Calculated properties

According to r2SCANh, InSe [I4/mmm] has a cell volume per atom of 24.9 A^3/atom. According to r2SCAN, trigonal SrZn2As2 [#164] has a cell volume per atom of 22.4 A^3/atom. At the r2SCAN level, orthorhombic Pr2Cu2Ge3 [#63] shows a cell volume per atom of 19.8 A^3/atom. According to r2SCAN, trigonal Bi3Te2Se [#164] has a cell volume per atom of 34.7 A^3/atom. At the r2SCAN level, monoclinic CaGe(PO4)2 [#15] shows a cell volume per atom of 11.5 A^3/atom. Experimentally, it has a volume of 11.48 Å³/atom (293 K, diffraction). According to r2SCAN+rVV10, α-CdSO4 [#31] has a cell volume per atom of 12.0 A^3/atom. In experiments on it, the volume is 12.12 Å³/atom (diffraction). According to r2SCAN+U, trigonal FeAs2O6 [#162] has a cell volume per atom of 10.2 A^3/atom. At the r2SCAN level, L12 TiAl3 [Pm-3m] shows a cell volume per atom of 15.5 A^3/atom. At the r2SCAN level, monoclinic Cd4GeS6 [#9] shows a cell volume per atom of 23.8 A^3/atom. In the lab, Cd4GeS6 (Cc) shows a volume of 23.09 Å³/atom (diffraction). At the r2SCAN+rVV10 level, triclinic In5SnSb3Te [#1] shows a cell volume per atom of 35.2 A^3/atom. According to r2SCAN, monoclinic LaN2 [#15] has a cell volume per atom of 14.7 A^3/atom. According to r2SCAN, rhombohedral LiNiSn2 [#160] has a cell volume per atom of 19.6 A^3/atom. According to r2SCAN+rVV10, trigonal Mo2C [#162] has a cell volume per atom of 12.4 A^3/atom. At the r2SCAN level, tetragonal CdBeSe2 [#122] shows a cell volume per atom of 22.2 A^3/atom. At the r2SCAN level, rhombohedral TaBe3 [#166] shows a cell volume per atom of 10.4 A^3/atom. According to r2SCAN, trigonal ScRu3Al2 [#164] has a cell volume per atom of 14.3 A^3/atom.